YLuGe2O7 (#5)
functional: DFT (PBEsol)
formation energy: -2.69 eV/atom

ordered MnAu5Al0.5In0.5 (#139)
functional: MACE-MPA-0 (machine-learned potential)
formation energy: -0.09 eV/atom

ZrVSnSe6 (#8), 2D sheet, 1 layer
functional: rVV10
net magnetization: 0.12 μB per atom

In5GaAs3Sb3 (#25), Si replacing In (site 5 of 5), 1 in 10
functional: PET-OMat-S (machine-learned potential)
energy of substitution: 0.88 eV

B5P2AsSb2 (#5), (100) face, 7.7 Å film
functional: HSE06 hybrid DFT
remark: doubtful: it includes the strain energy of another functional's geometry
surface energy γ: 1.92 J m⁻²

B6P3AsSb2 (#8), neutral As interstitial, 36-atom cell, from the pure elements
functional: r2SCAN meta-GGA
defect formation energy: 6.43 eV

Cu2BiO4 (#15)
functional: rev-vdW-DF2
density of states within about 0.4 eV of the Fermi energy: 0.453 states/eV per atom
spin polarization P close to the Fermi level: 9.63 %
largest on-site spin moment: 0.107 μB

Cu2Sb-type MnAlGe (P4/nmm), Ni substituting for Al, 1 in 8
functional: DFT (PBEsol)
density of states within about 0.4 eV of the Fermi energy: 0.486 states/eV per atom
spin polarization P close to the Fermi level: -15.70 %
total magnetization of the cell: 14.65 μB
largest on-site spin moment: 1.966 μB

Sn3CuO4 (#38), 2D sheet, 2 layers
functional: HSE06 hybrid DFT
density of states within about 0.2 eV of the Fermi energy: 0.104 states/eV per atom

BZrN2Cl (I-4m2), (100) surface, 5.9 Å film
functional: r2SCAN meta-GGA
surface energy γ: 0.76 J m⁻²

CoPS (cobalt phosphosulfide) (#14), (010) face, 5.3 Å film
functional: r²SCAN+rVV10
CBM depth below vacuum: 4.87 eV

PdCuAu3 (#8)
functional: EAM (force field)
GH: 35.95 GPa
Hill-averaged Young's modulus: 100.5 GPa
maximum phonon frequency at Γ (simulation cell): 158.8 1/cm
mixing energy relative to PdCu4 and PdAu4 in the I4/m structure: -61.45 meV/atom
Hill-averaged Poisson ratio: 0.397
longitudinal wave velocity of the polycrystalline aggregate: 3.603 km/s

CoNi3Al3 (#44), (110) face, 10.5 Å film
functional: BLYP
net magnetization: 0.17 μB per atom

BeTlCl3 (#12), (110) face, 20.4 Å film
functional: DFT (PBEsol)
CBM depth below vacuum: 2.80 eV

ordered Rb0.5K0.5C (#62)
functional: r²SCAN+D3(BJ)-ATM
formation energy: 0.09 eV/atom

Cs5Hg19 (#87), Au replacing Hg (4-fold site), 1 in 19
functional: DFT (PBEsol)
energy of substitution: 0.11 eV

ordered Zr0.5Ti0.5I2, neutral Zr monovacancy in a sheet, 36-atom cell, from the pure elements
functional: PET-OMat-S+D3(BJ) (machine-learned potential)
defect formation energy: 1.06 eV

RbTlIn2I4 (#10)
functional: HSE06 hybrid DFT
calculated maximum gap around the Fermi energy: 2.572 eV
calculated ε(lowest unoccupied) − ε(highest occupied): 2.572 eV

Sc6Zn5Sn (Cmmm), (010) surface, 21.3 Å film
functional: mBEEF
workfunction: 3.83 eV

ordered Hf0.5Zr1.5TaWSi2 (#6)
functional: MACE-MPA-0 (machine-learned potential)
GH: 107.1 GPa
Hill-averaged Young's modulus: 271.2 GPa
maximum phonon frequency at Γ (simulation cell): 373.1 1/cm
mixing energy relative to Hf2TaWSi2 and Zr2TaWSi2 in the Pmn21 structure: 0.106 meV/atom
Hill-averaged Poisson ratio: 0.266
longitudinal wave velocity of the polycrystalline aggregate: 5.688 km/s

Ag3Mn3VSe8 (#166), neutral Se monovacancy (6-fold site), 30-atom cell
functional: HSE06 hybrid DFT
total magnetization of the cell: 28 μB
largest on-site spin moment: 4.360 μB

SnGe5Si8 (Cm), neutral Sn-on-Ge antisite (next to 1 Ge, 1 Si and 2 Sn), 28-atom cell, from the pure elements
functional: r2SCAN meta-GGA
defect formation energy: 0.63 eV

Sc2Zn3Si (#69), neutral Si monovacancy, 36-atom cell
functional: DFT (PBEsol)
density of states within about 0.4 eV of the Fermi energy: 0.582 states/eV per atom

HfTi4NbN6 (P4mm), neutral Ti-on-Nb antisite, 48-atom cell
functional: HISS
density of states within about 0.4 eV of the Fermi energy: 0.319 states/eV per atom

ZrRuPdGa (#119), neutral Ru-on-Pd antisite, 32-atom cell
functional: HSE12
density of states within about 0.4 eV of the Fermi energy: 0.252 states/eV per atom

Sn2TiO4 (#135), Ir replacing Sn, 1 in 8
functional: DD-RSH-CAM
calculated maximum gap around the Fermi energy: 2.335 eV
calculated ε(lowest unoccupied) − ε(highest occupied): 2.335 eV
total magnetization of the cell: 1 μB
largest on-site spin moment: 0.801 μB
expt.: undoped Sn2TiO4 (P42/mbc): band gap 1.5 eV (powder, surface photovoltage spectroscopy)

RhPd5 (#123), (101) face, 5.3 Å film
functional: MS-B86bl
density of states within about 0.2 eV of the Fermi energy: 1.973 states/eV per atom

NbPd (C2/m), (100) surface, 13.6 Å film
functional: DFT-LDA
remark: doubtful: it includes the strain energy of another functional's geometry
surface energy γ: 2.16 J m⁻²

Ga4NAs2Sb (#121)
functional: DFT-LDA
calculated ε(lowest unoccupied) − ε(highest occupied): 0.159 eV

Cs2SrSn2Se4 (#12), (010) face, 8.5 Å film
functional: HISS
remark: doubtful: the cells may differ in a second way, such as a distortion that only some of them made, so their differences needn't come from the stated change
calculated band gap: 2.09 eV

ordered Mg0.2Cd0.2Zn0.6Te (#44)
functional: rev-vdW-DF2
calculated maximum gap around the Fermi energy: 1.110 eV
calculated ε(lowest unoccupied) − ε(highest occupied): 1.110 eV

Hg3S2Se (#8), neutral Hg monovacancy (next to 3 S and 1 Se), 36-atom cell
functional: DFT (PBEsol)
calculated ε(lowest unoccupied) − ε(highest occupied): 0.000 eV